Calculated properties

Within DFT-r2SCAN, a neutral iron-site vacancy in AlFe₂Ta (No. 123) (32-atom cell) is found to have an average displacement of first-nearest-neighbor atoms away from the defect site of -0.021 Å and a largest host-atom relaxation distance of 0.073 Å.
A neutral oxygen interstitial in Pt₁₄VZn (No. 123) (32-atom cell, from the pure elements) was studied in r2SCAN+D3(BJ)-ATM, where its formation enthalpy equals 2.10 eV.
Within DFT-HSE06, a neutral phosphorus-site vacancy in Ag₃Cs₃P₂ (No. 166) (32-atom cell, from the pure elements) (remark: doubtful: it includes the strain energy of another functional's geometry) is found to have a formation enthalpy of 2.80 eV.
Within PBEsol+D3(BJ), bismuth on the magnesium site in Br₄Li₂Mg (No. 65) (1 in 8) (remark: doubtful: differences from other cells or methods may come from unequal k-meshes, smearings or other settings) is found to have a maximum local spin moment of 0.626 μB.
Within DFT-PBEsol, a neutral sulfur antisite on the niobium site (site 1 of 2) in InNb₆S₈ (No. 143) (30-atom cell, from the pure elements) is found to have a formation enthalpy of 3.04 eV.
Within HSEsol+SOC, cerium on the tantalum site in hexagonal tantalum diboride (12.5% Ce) is found to have a density of electronic states g(E) within roughly 0.4 eV on either side of the Fermi level of 0.304 states/eV per atom.
Within DFT (LDA), a (001)-oriented film of MoTa₃ (about 11 Å thick ({332} on the underlying cubic axes), with Nb for the outermost Ta) is found to have a calculated E_g of 0.00 eV.
The (100) face of Ag₂GeMgS₄ (No. 82) (14.1 Å film) was studied in DFT-r2SCAN, where its IP equals 6.28 eV.
BiF₆Mo (No. 148) was studied in DFT-PBEsol (remark: without LO-TO splitting), where its highest Γ-point phonon frequency equals 547 1/cm.
Within DFT-HSE06, the (100) surface of SrPdZnGe2 (I-4m2) (6.4 Å film) is found to have a workfunction of 3.83 eV.
Within DFT-PBEsol, a freestanding sheet of Mo₄S₅Se₂Te (remark: doubtful) is found to have an E_vac − E_CBM of 3.69 eV.
Hf2NiSi3 (Fmmm) was studied in PET-OMat-S (machine-learned potential), where its E_form equals -0.65 eV atom⁻¹.
Within DFT-PBEsol, the (101̄1) face of μ-Co₇Ta₆ (12.3 Å film) is found to have a γ_surf of 3.36 J m-2.
Within rev-vdW-DF2, AlGa₂InSe₆ (No. 8) is found to have an E_form of -0.61 eV atom⁻¹.
Within r2SCAN+SOC, a neutral germanium-site vacancy (site 3 of 6) in Ge₃Sn (No. 160) (32-atom cell, Ge-rich) (remark: doubtful: it includes the strain energy of another functional's geometry) is found to have a formation enthalpy of 2.43 eV.
WO2 (P21/c) was studied in DFT-PBEsol, where its atomic volume equals 9.9 Å^3/atom. Measurements on it find a volume of 11.09 Å³/atom (diffraction).
Within optB86b-vdW, Pd substituting for Rh (site 3 of 3) in WMo4Rh5 (P4/mmm) (20% Pd) is found to have a density of electronic states g(E) within roughly 0.4 eV on either side of the Fermi level of 0.710 states/eV per atom.
The (101) surface of Ru2PtAl3 (P4/mmm) (11.4 Å film) was studied in DFT-PBEsol (remark: doubtful), where its density of electronic states g(E) within roughly 0.2 eV on either side of the Fermi level equals 0.517 states/eV per atom.
The (110) face of AuPt₃Zn₄ (No. 123) (6.0 Å film) was studied in DFT-PBEsol (remark: doubtful), where its density of electronic states g(E) within roughly 0.2 eV on either side of the Fermi level equals 0.380 states/eV per atom.
The (11-20) surface of Ga2AlBAs4 (R3m) (7.7 Å film) was studied in r2SCAN+D4, where its γ_surf equals 0.73 J m-2.
Within DFT-r2SCAN, a neutral Al vacancy in Ca4Cu3Al (Pmm2) (32-atom cell) is found to have a density of electronic states g(E) within roughly 0.4 eV on either side of the Fermi level of 0.630 states/eV per atom.
Within DFT-HSE06, the (101̄0) face of Al₂Sc (No. 194) (9.2 Å film) (remark: doubtful: it includes the strain energy of another functional's geometry) is found to have a γ_surf of 1.41 J m-2.
CHf₃N₄Zr₂ (No. 107) was studied in DFT-PBEsol, where its density of electronic states g(E) within roughly 0.2 eV on either side of the Fermi level equals 0.284 states/eV per atom, its Hill-averaged shear modulus G_H equals 172.2 GPa, its Young's modulus (Voigt–Reuss–Hill average) equals 426.1 GPa, its stiffness matrix element C11 equals 489.2 GPa, its stiffness matrix element C12 equals 211.4 GPa and its stiffness matrix element C13 equals 112.6 GPa.
Within PBEsol+DMFT, Ca₂FeGe₃Ir₄ (No. 115) (remark: not the ground state) is found to have a max. long-lived d moment (PM state) of 2.368 μB and a highest instantaneous on-site magnetic moment of the d electrons of 2.641 μB.
Co₃GeSi₃ (No. 8) was studied in DFT-PBEsol, where its atomic volume equals 12.6 Å^3/atom.
Zinc on the gallium site (site 2 of 3) in Ga₄PtRh₃Sr₂ (No. 115) (1 in 16) was studied in DFT-r2SCAN, where its substitution energy E_sub equals 0.46 eV.
Scandium on the magnesium site in wolframite-type magnesium molybdate (1 in 4) was studied in DFT-PBEsol, where its calculated widest DOS gap near the Fermi level E_F equals 2.537 eV and its calculated energy of the lowest unoccupied state relative to the highest occupied state equals 0.000 eV. In experiments on MgMoO4 (C2/m), the optical gap is 4.97 eV (the energy at which the edge's Urbach tails converge, from 100 to 500 K, by optical absorption, on a single crystal).
Antimony on the zinc site in HfO₄Zn₂ (No. 12) (1 in 10) was studied in r2SCAN+D3(BJ)-ATM, where its calculated widest DOS gap near the Fermi level E_F equals 1.834 eV and its calculated energy of the lowest unoccupied state relative to the highest occupied state equals 1.026 eV.
PdRh₂Ti₃ (No. 123) was studied in DFT-PBEsol, where its stiffness matrix element C33 equals 248.0 GPa, its stiffness matrix element C44 equals 60.54 GPa, its VRH Poisson's ratio equals 0.388, its longitudinal wave speed c_L in a polycrystal equals 5.464 km s⁻¹, its speed of sound (shear waves, polycrystal) equals 2.340 km s⁻¹ and its Θ_D (elastic) equals 321.6 K.
Within HISS, the (112̄0) face of Ba₂SiSnZn₂ (No. 187) (9.0 Å film) is found to have an E_vac − E_CBM of 2.85 eV.
Within DFT-r2SCAN, strontium on the calcium site in CaNi₂O₈P₂ (No. 148) (1 in 4) is found to have a net magnetic moment of the simulation cell (spin only) of 0.000 μB and a maximum local spin moment of 1.699 μB.
The (001) face of MnNi₂ (No. 141) (10.8 Å film) was studied in r2SCAN+rVV10, where its γ_surf equals 2.41 J m-2.